Calculated properties

Q: What does r2SCAN meta-GGA give for interstitial Ga in ThFeAsN (P4/nmm) (remark: with the framework broken)?
A: The E_bind (single Ga interstitial) is -2.88 eV.

Task: estimate the r2SCAN+rVV10 result for CuSe3Br (Pmna).
Answer: formation enthalpy -0.18 eV atom⁻¹

Q: What does r2SCAN+U ΔSCF, scaled to measurement give for barium zinc fluoride (#36)?
A: The estimated lowest 4f→5d absorption energy of Ce³⁺ is 4.72 eV.

Q: What does HSE06 hybrid DFT give for tetragonal CaO6Sr2W?
A: The theoretical minimum direct band gap is 4.59 eV and the bandgap calculated with spin–orbit coupling (SOC) is 4.54 eV.
Experimentally, CaO6Sr2W (P21/c) has an optical gap of 3.6 eV (at room temperature, from the onset of optical absorption).

Q: What does r2SCAN+rVV10 give for a neutral S vacancy in InSbS4 (I-4) (S-rich)?
A: The E_f is 0.87 eV.

Q: What does RPA, on RPBE's structures give for the AuCu3-type Pd3Sc (111) surface?
A: The ΔE_H* (RPA) is -0.75 eV.

Task: estimate the r2SCAN meta-GGA result for the intermetallic TiW7 (111) surface (#123).
Answer: work function Φ 4.15 eV

Q: What does r2SCAN meta-GGA give for Ba3InO (Pm-3m)?
A: The average volume per atom is 33.5 Å^3/atom.

Q: What does r2SCAN meta-GGA give for the (010) surface of Cr2SiO4 (Fddd)?
A: The surface energy γ is 1.04 J/m².

Task: estimate the r2SCAN meta-GGA result for intermetallic HfTa2 (#194).
Answer: theoretical energy band gap 0.00 eV

Task: estimate the r2SCAN meta-GGA result for the (012) face of manganese molybdenum nitride MnMoN2 (#57).
Answer: surface energy γ 2.24 J/m²

Task: estimate the optB86b-vdW result for zincblende gallium arsenide (#216).
Answer: formation enthalpy -0.33 eV atom⁻¹
Experiment gives it a formation enthalpy of -0.368 eV/atom (298 K).

Task: estimate the a search for hops corrected in HSE06 (with a learned potential, which alone relaxed some or all structures) result for MnO6TeZn (#163) (remark: here with no correction for the supercell's size).
Answer: V_O hopping barrier E_mig for the easiest percolating pathway at the HSE06 level 1.75 eV

Task: estimate the r2SCAN meta-GGA result for the (10-12) surface of AlTi2V2N3 (P63/mmc).
Answer: work function Φ 3.37 eV

Task: estimate the DD-RSH-CAM with spin-orbit coupling result for the indium tungsten oxide In6WO12 (#148).
Answer: theoretical energy band gap 4.57 eV

Task: estimate the r2SCAN meta-GGA result for the (10-1) face of palladium gallium germanide Pd4GaGe3 (#6).
Answer: surface energy γ 1.30 J/m²

Q: What does the study of adsorption in HSE06 (starting from r2SCAN's structures) give for the (110) surface of AlN (F-43m)?
A: The E_ads(H) from HSE06 is 0.39 eV.

Task: estimate the r2SCAN meta-GGA result for the intermetallic Re2Fe3Al4 (100) surface (#12).
Answer: work function Φ 4.27 eV

Task: estimate the HSE06 hybrid DFT result for GaN4PZn2 (#31).
Answer: theoretical energy band gap 3.65 eV

Q: What does HSE06 hybrid DFT give for the cadmium manganese tin oxide CdMnSnO4 (#74)?
A: The formation enthalpy is -1.60 eV atom⁻¹.

Task: estimate the r2SCAN+rVV10 result for Ac5GeTe4 (#87).
Answer: density 7.75 g/cm³, decomposition energy (negative if stable) 8 meV atom⁻¹, E_coh 5.00 eV atom⁻¹ and DOS(EF) 0.48 per eV per atom

Task: estimate the r2SCANh result for a neutral nitrogen vacancy defect in zinc titanium nitride (#33).
Answer: ΔM_tot per vacancy 1 Bohr magnetons

Task: estimate the r2SCAN meta-GGA result for intermetallic Ti5WRe4 (#166).
Answer: formation enthalpy -0.31 eV atom⁻¹

Q: What does r2SCAN meta-GGA give for MnGe2Se4 (Pnma)?
A: The G is 14 GPa and the Young's modulus of elasticity is 37 GPa.

Q: What does r2SCAN+rVV10 give for the (001) face of zirconium iron silicide Zr3Fe4Si4 (#71)?
A: The surface energy γ is 2.33 J/m².

Task: estimate the r2SCAN meta-GGA result for intermetallic CaMg11Pd (#12).
Answer: density 2.32 g/cm³, decomposition energy (negative if stable) 25 meV atom⁻¹, E_coh 2.06 eV atom⁻¹ and DOS(EF) 0.54 per eV per atom

Task: estimate the DFT-LDA result for the (01-11) face of iridium silicide Ir3Si2 (#164).
Answer: surface energy γ 2.43 J/m²

Task: estimate the r2SCAN meta-GGA result for intermetallic Ca3Pt4Al7 (#71).
Answer: density 6.78 g/cm³, decomposition energy (negative if stable) 31 meV atom⁻¹, E_coh 4.81 eV atom⁻¹ and DOS(EF) 0.43 per eV per atom

Task: estimate the DD-RSH-CAM with spin-orbit coupling result for KInTe2 (I4/mcm).
Answer: theoretical energy band gap 1.95 eV

Q: What does r2SCAN meta-GGA give for B2 MnNi?
A: The largest site-resolved magnetic moment is 3.78 Bohr magnetons, the magnetisation μ0M is 2.25 T, the unsigned degree of spin polarisation at EF is 39 % and the energy of the lowest non-ferromagnetic order relative to the ferromagnetic state is 141 meV per magnetic atom.

Q: What does HSE06 hybrid DFT give for GeTe4Zn2 (#121)?
A: The theoretical minimum direct band gap is 1.62 eV.

Q: What does r2SCAN meta-GGA give for the (001) surface of BaNb7O9 (P4/mmm)?
A: The ΔE_F* (r2SCAN) is -1.858 eV.